{"formula": "fcc gold", "xc": "WC", "volume [Å³/atom]": 17.1, "experiment": "volume = 16.96 Å³/atom (diffraction)"}
{"formula": "Ti4C3N", "sg": "Pm-3m", "case": "on the lattice of Hf4C3N", "xc": "PBE", "Poisson's ratio (Hill average)": 0.121, "longitudinal speed of sound in a polycrystal [km/s]": 7.423, "transverse speed of sound in a polycrystal [km/s]": 4.872, "elastic Debye temperature [K]": 688.0}
{"formula": "Heusler LaCu₂In", "xc": "LDA", "remark": "without LO-TO splitting", "highest zone-center phonon frequency [cm-1]": 158}
{"formula": "K3GaS3", "sg": "P21/c", "xc": "PBE", "density [g/cm³]": 2.317, "mean distance to the nearest neighbour [Å]": 2.686, "lattice constant a [Å]": 7.860, "lattice constant b [Å]": 12.91, "lattice constant c [Å]": 10.12, "β of the conventional cell [°]": 127.8}
{"formula": "LaCu₃S₃", "sg": "R3̄", "xc": "MACE-MPA-0 (machine-learned potential)", "formation energy [eV/atom]": -0.89}
{"formula": "CuHFCl", "sg": "R3m", "case": "+2% biaxial strain in the (0001) plane", "xc": "B3LYP", "calculated band gap [eV]": 3.12}
{"formula": "MgZn₇O₈", "sg": "C2/m", "case": "(001) in-plane biaxial strain of +1%, no out-of-plane cell relaxation", "xc": "PBEsol", "mean distance to the nearest neighbour [Å]": 2.130, "shortest distance from Mg to its first shell of neighbours [Å]": 2.123, "longest distance from Mg to its first shell of neighbours [Å]": 2.129}
{"formula": "NbMoN₂", "sg": "P3̄m1", "case": "(0001)-plane biaxial strain: +1%", "xc": "AM05", "volume [Å³/atom]": 10.3}
{"formula": "zinc-blende ZnS", "case": "(111)-plane biaxial strain: -0.5%", "xc": "PBEsol", "calculated smallest direct gap [eV]": 2.085, "experiment": "unstrained ZnS (zinc blende, F-43m): band gap = 3.68 eV (direct, bulk)"}
{"formula": "Bi₄AsO₄I", "sg": "C2/m", "case": "+2.25% strain along the [100] axis, no transverse cell relaxation", "xc": "PBEsol+D3(BJ)", "energy relative to the unstrained cell [meV/atom]": 3.559, "uniaxial stress, positive in tension [GPa]": 2.561}
{"formula": "Al8PAs6Sb", "sg": "Pmm2", "xc": "PBE", "calculated band gap [eV]": 0.99}
{"formula": "HfCrFe₂", "sg": "P4/mmm", "case": "-1.2% strain applied along the [001] axis", "xc": "LDA", "density of states within about 0.2 eV of the Fermi level [states/eV per atom]": 1.107, "mean Fermi velocity [10⁵ m/s]": 2.087}